| crystal | symmetry | theory | remark | result | expt. |
|---|---|---|---|---|---|
| Y3Pd on alumina | - | r2SCAN meta-GGA | a learned potential made the glass; this method failed a lab check: effective work function on HfO₂ | effective work function 3.44 eV | - |
| (10-12)-oriented hexagonal Y4AlN3 surface | P6_3/mmc | r2SCAN meta-GGA | - | work function 2.80 eV | - |
| Na3OCl(100) [Pm-3m]/strontium titanate (100) [Pm-3m] interface | - | r²SCAN+rVV10 with HSE06 band edges | - | valence offset (film less substrate) -0.486 eV; conduction offset (film less substrate) -0.160 eV | - |
| Pt(001) on HfO2(111) (baddeleyite structure) | - | r²SCAN+rVV10 with HSE06 band edges | - | electron barrier 2.59 eV | Pt on HfO2: Schottky barrier for electrons 3.3 eV (film, from band gap minus valence band offset, XPS) |
| monoclinic LiSO3F (lithium fluorosulfonate) | C2/m | r²SCAN+rVV10 | - | volume 12.2 Å³ per atom | volume 13.50 Å³/atom (diffraction) |
| zinc antimonate (101) [P4_2/mnm]/alumina(01-12) [R-3c] interface | - | r²SCAN+rVV10 | - | work of separation 1.54 J/m²; shortest distance across 1.78 Å; interface dipole 0.978 eV | - |
| calcium iodide (0001) [P-3m1]/magnesium oxide (100) [Fm-3m] interface | - | r²SCAN+rVV10 | - | work of separation 0.232 J/m²; shortest distance across 3.43 Å; interface dipole 0.00706 eV | - |
| I4/mmm MoSi2(110) on Cc Ga2Se3(010) | - | r²SCAN+rVV10 | this method failed a lab check: work of separation | work of separation 1.11 J/m² | - |
| amorphous SiO2/HfO2 with an oxide layer of 50% Ba and 50% Ge | - | r2SCAN meta-GGA | a learned potential made the glass | threshold shift -0.837 V; added thickness 2.87 Å; energy per cation from its crystalline oxide -0.887 eV | - |
| strontium peroxide (001) [I4/mmm]/CZTS(001) [I-4] interface | - | r²SCAN+rVV10 | - | work of separation 0.486 J/m²; shortest distance across 2.04 Å; interface dipole -0.958 eV | - |
| C2/m Al2O3(100) on Fd-3m Ge(100) | - | r²SCAN+rVV10 with HSE06 band edges | - | valence offset (film less substrate) -3.10 eV; conduction offset (film less substrate) 2.87 eV | the interface of Ge with Al2O3: conduction band offset 2.1 eV (Al2O3's edge is the higher, ALD film, internal photoemission) |
| lanthanum(0001) [P6_3/mmc]/scandium chloride (0001) [R-3] contact | - | r²SCAN+rVV10 with HSE06 band edges | this method failed a lab check: a barrier's change between two metals on one substrate | electron barrier 0.701 eV; hole barrier 4.45 eV | - |
| orthorhombic Pd3Te2 | Cmcm | r²SCAN+rVV10 | - | energy of formation -0.34 eV per atom | - |
| vanadium(111) [Im-3m]/zirconia(101) [P4_2/nmc] contact | - | r²SCAN+rVV10 with HSE06 band edges | this method failed a lab check: a barrier's change between two metals on one substrate | electron barrier 0.785 eV; hole barrier 4.91 eV | - |
| aluminum nitride (10-10) [P6_3mc]/Cu2MgSiS4(010) [Pmn2_1] interface | - | r²SCAN+rVV10 | - | work of separation 0.872 J/m²; shortest distance across 1.95 Å; interface dipole -0.435 eV | - |
| (1 0 0)-oriented monoclinic Zn3Al2S6 surface | C2 | r2SCAN meta-GGA | - | surface energy 0.69 J/m² | - |